Computed values

C6H14CuN4O12 [P-1] was studied in r2SCAN+D3(BJ), where its volume equals 9 Å³/atom. Measurements on it find a volume of 9.05 Å³/atom (148 K, diffraction).
Within GGA-PBEsol, triclinic Ag2C3S3 [P-1] (on the lattice of Cu2C3S3) is found to have an electronic density of states near the Fermi level (within about 0.4 eV) of 0.191 states/eV per atom.
Within r2SCAN+rVV10, orthorhombic Rh5CrV2 [Amm2] (Amm2 order with 100% unlike pairs) (remark: not the ground state) is found to have a magnetic moment of 0.3 μB/atom.
Within HSE, rhombohedral CoLa2CaSrTe2O12 [R3] is found to have a volume of 13 Å³/atom.